Within DFT (r2SCAN), the neutral O vacancy (2-fold site) in monoclinic magnesium pyrovanadate [#12] (33-atom cell, μ$_i$ = μ$_i$(pure element)) is found to have a formation energy E$_f$ of 3.52 eV. Within hybrid DFT (HSE06), a (001)-oriented film of MnGaSn (thickness of about 12 Å, with substitution of the outermost Sn by Zn) (remark: doubtful) is found to have a spin polarization P close to the Fermi level of -2.91 %. A (11$\bar{2}$0)-oriented film of LaAl$_2$Ge$_2$ (thickness of about 8 Å, with substitution of the outermost La by Mg) was studied in DFT (PBEsol), where its near-Fermi-level density of states (DOS, window half-width ≈ 0.2 eV) equals 0.489 states/eV per atom. orthorhombic zinc selenide [#21] was studied in DFT (PBEsol), where its V/N equals 20.1 A^3/atom. As measured, ZnSe (F-43m) has a volume of 22.76 Å³/atom (diffraction). A (110)-oriented film of indium phosphide (thickness of about 10 Å, with substitution of the outermost P by As) was studied in hybrid DFT (HSE06), where its computed E$_g$ equals 1.51 eV. The neutral Cu vacancy (site 3 of 3) in tetragonal PtCu$_6$ [#139] (35-atom simulation cell, Pt-rich chemical potentials) was studied in DFT (PBEsol), where its formation energy E$_f$ equals 1.15 eV. Within PET-OMAD-S (machine-learned potential), BaLa2Zn3 [P4/mmm] (remark: doubtful: it relaxed to a cell whose proportions differ from the given one's by over 8%) is found to have a Hill shear modulus of 14.94 GPa, a Hill Young's modulus E$_H$ of 39.83 GPa, a stiffness matrix element C11 of 50.43 GPa, a stiffness matrix element C12 of 40.91 GPa, a stiffness matrix element C13 of 31.98 GPa and a stiffness matrix element C33 of 49.39 GPa. Cs4ZnCd3As4 [I-42m] was studied in hybrid DFT (HSE06), where its ΔE$_f$ equals -0.48 eV atom⁻¹. Within DFT (PBEsol), B replacing C in tetragonal magnesium cyanamide [#122] (substituted fraction x = 1/8) is found to have a net spin magnetization integrated over the cell of 1 Bohr magnetons and a highest spin magnetic moment among all atomic sites of 0.214 Bohr magnetons. A (11-20) film of Rb2YScS4 (about 8 Å thick) was studied in HSE12, where its computed E$_g$ equals 3.65 eV. Within DFT (r2SCAN), a neutral N interstitial defect in tetragonal CuNi$_5$Te$_8$ [#119] (simulation box of 28 atoms) is found to have a near-Fermi-level density of states (DOS, window half-width ≈ 0.4 eV) of 0.544 states/eV per atom. Within r²SCAN+D3(BJ), the (010) surface of Ba2CaUO6 [P21/c] (12.2 Å film) is found to have a conduction band minimum below the vacuum level of 3.29 eV. Within HISS, a cubic YAg$_2$Al(110) slab [#225] (9.5 Å thick layer) is found to have a WF of 3.62 eV. orthorhombic Cu$_2$HgSnSe$_2$Te$_2$ [#42] was studied in DFT (r2SCAN), where its near-Fermi-level density of states (DOS, window half-width ≈ 0.4 eV) equals 0.145 states/eV per atom. Within r²SCAN+rVV10, the (100) surface plane of thallium mercury tin telluride (Tl₂HgSnTe₄) [I4̄2m] (slab thickness = 16.8 Å) is found to have an ionization potential (IP) of 5.43 eV. Zn8S3Se4Te [P3m1] was studied in optB88-vdW, where its computed largest eigenvalue gap in the neighborhood of the Fermi level equals 0.236 eV and its computed E$_{gap}$ (HOMO-LUMO) equals 0.236 eV. monoclinic MgBeGe$_2$P$_4$ [#5] was studied in hybrid DFT (HSE06), where its median optical transition energy equals 5.495 eV and its mixing energy relative to MgGeP$_2$ and BeGeP$_2$ in the I$\bar{4}$2d structure equals 48.71 meV per atom. Within r²SCAN+D3(BJ)-ATM, the neutral Y vacancy (site 2 of 2) in orthorhombic Y$_2$ScInN$_4$ [#25] (simulation box of 32 atoms) (remark: doubtful: the moment doesn't fit the electron count, so bands are partly filled on this k-mesh) is found to have a computed largest eigenvalue gap in the neighborhood of the Fermi level of 1.522 eV and a computed E$_{gap}$ (HOMO-LUMO) of 0.000 eV. Within MACE-MPA-0 (machine-learned potential), Ca6GaAl [I4/mmm] is found to have a compression modulus of 22 GPa. Zr substituting for W (site 1 of 3) in TaNbW4Mo2 [P-4m2] (12.5% Zr) was studied in DFT (r2SCAN), where its lattice parameter along the a axis equals 4.544 Å, its lattice parameter c equals 6.417 Å, its mean distance between the dopant and its 8 nearest neighbours equals 2.823 Å and its per-atom volume change ΔV/V$_0$ equals 1.981 %. a hexagonal CrRu$_2$(10$\bar{1}$0) slab [#194] (10.7 Å thick layer) was studied in DFT-LDA, where its near-Fermi-level density of states (DOS, window half-width ≈ 0.2 eV) equals 0.976 states/eV per atom, its spin polarization P close to the Fermi level equals 22.69 % and its highest spin magnetic moment among all atomic sites equals 2.190 Bohr magnetons. Within DFT (r2SCAN), a NaCl-type americium phosphide(001) slab (8.4 Å thick layer) is found to have a net magnetization of 3.00 μB/atom. Within DFT-LDA, a tetragonal ScHf$_4$Rh$_5$(110) slab [#123] (4.6 Å thick layer) (remark: doubtful: it includes the strain energy of another functional's geometry) is found to have a surface energy γ of 1.94 J/m^2. Within DFT (PBEsol), hexagonal Sr$_2$Au$_2$PAs [#187] is found to have a V/N of 23.3 A^3/atom.